B2 PdCu, under an applied pressure of 5 GPa; DFT-PBEsol; bulk resistivity at room temperature: 4.1 μΩ·cm; vs experiment: PdCu (Pm-3m) at ambient pressure: resistivity = 5.48 μΩ cm (polycrystal, 295 K, resistometry)
LaCo2B2 (space group I4/mmm); DFT-PBEsol; bulk resistivity at room temperature: 20.9 μΩ·cm; vs experiment: resistivity = 70 μΩ cm (polycrystal, 300 K, DC four-probe)
NaTl-type LiZn (space group Fd-3m); DFT-PBEsol; bulk resistivity at room temperature: 7.3 μΩ·cm
α-aluminum; DFT-PBEsol; bulk resistivity at room temperature: 2.3 μΩ·cm; vs experiment: resistivity = 2.65 μΩ cm (293 K)